First-principles data

Within r2SCAN+rVV10, Sn2Pd (Pnnm) is found to have a mean atomic volume of 22.3 A^3/atom. Measurements on Sn2Pd (I41/acd) find a volume of 21.37 Å³/atom (diffraction).

BiTaLu2O8 (C2) was studied in SevenNet-0 (machine-learned potential), where its bulk elastic modulus equals 138 GPa.

AuPt2Zn (I-4m2) was studied in r2SCAN, where its density of electronic states g(E) within roughly 0.2 eV on either side of the Fermi level equals 0.527 states/eV per atom and its mean Fermi velocity ⟨vF⟩ equals 4.773 10⁵ m/s.

NbTa5S6 (P-31m) was studied in HSE06, where its mean atomic volume equals 15.1 A^3/atom.

ZnS (P3m1) (-1% (11-20) biaxial strain) was studied in HSE06, where its calculated direct band gap equals 3.434 eV. In experiments on unstrained ZnS (sphalerite, F-43m), the band gap is 3.6 eV (at Γ).

BiAuS2 (R-3m) (+1.5% (0001) biaxial strain) was studied in PBEsol, where its elastic strain energy equals 1.726 meV per atom and its average of the two in-plane principal stresses (tension taken as positive) equals 0.651 GPa.

Within optB88-vdW, Sn3PbSe4 (Cmmm) is found to have a mean atomic volume of 28.2 A^3/atom.

Al2BAs3 (P3m1) (at 4.5 gigapascals) was studied in r2SCAN (remark: without LO-TO splitting), where its highest Γ-point phonon frequency equals 659 cm⁻¹.

Within HSE06, Ir4Pd2In5Ga (I4/mmm) is found to have a calculated band gap Eg of 0.00 eV.

Within MACE-MPA-0 (machine-learned potential), Zr5Hg (P4/mmm) (remark: without LO-TO splitting) is found to have a highest Γ-point phonon frequency of 152 cm⁻¹.

Within HSE06+D3, ZrHfS3Se (Pm) (-2% uniaxial strain parallel to [001]) is found to have a calculated direct band gap of 1.670 eV, an elastic strain energy of 3.971 meV per atom and a σ (uniaxial, tension positive) of -2.614 GPa.

Within PBEsol, AlPd (P213) is found to have a density of electronic states g(E) within roughly 0.2 eV on either side of the Fermi level of 0.266 states/eV per atom.